Computed values

According to PET-OMat-S (machine-learned potential), wurtzite aluminum nitride (ε_[0001] = -2%, uniaxial) has a lowest optical-branch frequency at the BZ center (negative for an imaginary mode) of 239.1 cm⁻¹. At the rSCAN level, Li5GaN2Te [P4/mmm] (remark: doubtful) shows a conduction-band effective mass of 0.25 m_0. According to PBE+U, K2Fe2Sn2O7 [P-1] has an a of 5.816 Å, a b lattice parameter of 5.865 Å and a c lattice constant of 8.647 Å. According to DFT-r2SCAN, TaNb2C3 [Immm] (+1% biaxial strain in the (001) plane) has an atomic volume of 11.4 Å³/atom. At the MACE-MPA-0 (machine-learned potential) level, ScHf2TaO8 [I-4] shows a C11 of 372.8 GPa, a C12 of 132.0 GPa, a C13 of 76.50 GPa, a C33 of 286.5 GPa and a C44 of 7.86 GPa. At the DFT-PBEsol level, PdNi3Ge2Si2 [Pm] shows an atomic volume of 13.2 Å³/atom. According to DFT-PBE, Ba2BiTaO6 [R-3] (+2% biaxial strain in the (0001) plane) has a conduction-band effective mass of 0.52 m_0. At the DFT (LDA) level, BaTiO3 (barium titanium oxide) [Amm2] (ε_[001] = +1.5%, uniaxial) shows an atomic volume of 12.5 Å³/atom. Experimentally, unstrained BaTiO3 (Amm2) has a volume of 12.85 Å³/atom (diffraction). According to SevenNet-0 (machine-learned potential), fluorite-type CoSi2 [Fm-3m] (-2% biaxial strain in the (001) plane) has an atomic volume of 12.8 Å³/atom. As measured, unstrained CoSi2 (Fm-3m) has a volume of 12.87 Å³/atom (diffraction). At the GFN1-xTB (tight binding) level, ordered CoGe0.25Si0.75 [R3] (ε_[1-100] = +1%, uniaxial) shows an atomic volume of 11.6 Å³/atom. According to DFT-PBEsol, a 2D slab of Sb2SeTe2 (uniaxial ε = -1% along the shortest lattice translation) (remark: doubtful) has an EA of 4.62 eV. According to DFT-PBEsol, HfTeO4 [Cmmm] has a crystal density of 7.703 g/cm^3, an average nearest-neighbor distance ⟨d_NN⟩ of 2.095 Å, an a of 6.958 Å, a b lattice parameter of 6.992 Å, a c lattice constant of 3.279 Å and a mean distance between the hafnium site and the 6 closest atoms of 2.087 Å. According to PBE+U, CsGdF4 [Pnma] has a largest on-site spin moment of 6.840 μ_B. At the DFT (LDA) level, ordered W0.5Mo0.5Te2 [P-6m2] (-1% biaxial strain parallel to (0001)) shows a calculated E_gap of 0.67 eV. According to SevenNet-0 (machine-learned potential), Hf2VTiSi4 [Pm] has an enthalpy of formation of -0.68 eV per atom. At the DFT (LDA) level, ordered Sn0.875Ge0.125 [Cm] (remark: doubtful: it includes the strain energy of another functional's geometry) shows an enthalpy of formation of 0.05 eV per atom.